MgCuAl intermetallic (space group Imma), under 5 GPa pressure by EAM (force field) (remark: without LO-TO splitting) => ω_max(Γ) 393 cm^-1
GaB3N4 (space group Pm) by RPA@r2SCAN => E_form -0.78 eV atom⁻¹
NO2 (space group Im-3), at 4 GPa by LDA => average volume per atom 9.7 A^3/atom; vs measured: NO2 (Im-3) at ambient pressure: volume = 12.94 Å³/atom (100 K, diffraction)
Ag3Al2GaO6 (space group C2/m) by TASK => electron effective mass m* 0.51 m_0